First-principles data

When MnCoP (space group Pnma) is calculated with r2SCAN+rVV10, the total magnetic moment per atom is 1.0 μB/atom. As measured, it has a net moment of 1.01 μB/atom (from the magnetisation).

We ran PBEsol on Ta2CrN3 (space group P-6) and found that its average volume per atom is 10 A^3/atom.

When cubic ZnS (-1% uniaxial strain along [111]) is calculated with PET-MAD-S 1.6 (machine-learned potential), the lowest zone-center optical phonon frequency (negative if imaginary) is 278.0 cm^-1.

When Sr2CdAlBi4 (space group I-4m2) is calculated with PET-OMAD-S (machine-learned potential), the G_VRH is 18.24 GPa, the E_VRH is 46.68 GPa, the second-order elastic constant C11 is 59.87 GPa, the second-order elastic constant C12 is 35.05 GPa, the second-order elastic constant C13 is 24.50 GPa and the second-order elastic constant C33 is 40.93 GPa.

We ran PBEsol on GeSi7 (space group R3) (+1.6% biaxial strain in the (0001) plane) and found that its out-of-plane strain ε⊥ for the (0001) orientation is -0.911 %.

We ran WC on Zn3TlPAs2 (space group P-6m2) (+0.5% biaxial strain in the (0001) plane) and found that its DOS near EF (about ±0.2 eV) is 0.503 states/eV per atom.

When Fe5Co6Pt (space group Pmmm) (+1.8% shear strain between [100] and [001]) is calculated with LDA, the calculated band-gap energy is 0.0 eV.

We ran PBE on In4NP3 (space group R3m) and found that its lattice parameter a is 4.062 Å, its unit-cell edge length c is 39.91 Å, its calculated density is 4.946 g/cm3, its nearest-neighbor distance averaged over all atoms is 2.430 Å, its min. P–1NN distance is 2.527 Å and its longest P–neighbour distance in the first coordination sphere is 2.581 Å.

When CrN (space group I4/mmm) (-0.8% uniaxial strain along [110]) is calculated with SevenNet-l3i5 (machine-learned potential), the average volume per atom is 9 A^3/atom. Experiment gives unstrained CrN (Fm-3m) a volume of 8.92 Å³/atom (diffraction).

When the ruthenium tungsten oxide RuWO5 (space group Amm2) is calculated with vdW-DF, the average volume per atom is 14 A^3/atom.

We ran r2SCAN on NbMo intermetallic (space group P2/m) and found that its average volume per atom is 17 A^3/atom.

When Hf4Zr2CP5 (space group Cm) is calculated with rSCAN (remark: doubtful: it includes the strain energy of another functional's geometry), the ΔHf is -1.4 eV atom⁻¹.

When calcite-type InBO3 (space group R-3c) is calculated with PBEsol, the average electron effective mass is 0.44 m_0.

When B6NP2As3 (space group P3m1) is calculated with r2SCAN, the calculated band-gap energy is 0.0 eV.

We ran PBEsol on the mercury zinc oxide HgZnO2 (space group P3m1) and found that its ΔHf is -0.8 eV atom⁻¹.

We ran PET-MAD-S 1.6+D3(BJ) (machine-learned potential) on the silver vanadium oxide AgVO3 (space group Fd-3m) (on the lattice of AgSbO3) and found that its compression modulus is 94 GPa.

When TiTa2Pd5Ni4 intermetallic (space group I4/mmm) is calculated with PBE, the total magnetic moment per atom is 0.0 μB/atom.

We ran GFN1-xTB (tight binding) on Al3PAs2 (space group Imm2) and found that its average volume per atom is 22 A^3/atom.

We ran LDA on the zinc tin oxide ZnSnO2 (space group P4mm) (remark: doubtful) and found that its hole conductivity effective mass (directional harmonic mean) is 0.982 m_0.

We ran PBE on the lithium hydride LiH (space group Fm-3m) (-2% biaxial strain in the (111) plane) and found that its average volume per atom is 8 A^3/atom. Experimentally, unstrained LiH (Fm-3m) has a volume of 8.16 Å³/atom (diffraction).

We ran r2SCAN+rVV10 on Fe2RhCo intermetallic (space group Cmmm) (+1.5% biaxial strain in the (100) plane) and found that its DOS near EF (about ±0.2 eV) is 0.630 states/eV per atom, its spin polarisation of the electronic states near the Fermi level is -62.19 % and its largest local spin magnetic moment μ_spin is 3.166 μ_B.

We ran r2SCAN on the tantalum silicide TaSi (space group Cmmm) and found that its average volume per atom is 16 A^3/atom.

We ran PBEsol on LiGaS2 (space group R3m) and found that its average electron effective mass is 0.19 m_0.

When NbVW2 intermetallic (space group P2/m) is calculated with SevenNet-l3i5 (machine-learned potential) (remark: without LO-TO splitting), the highest Γ-point phonon frequency is 219 cm^-1.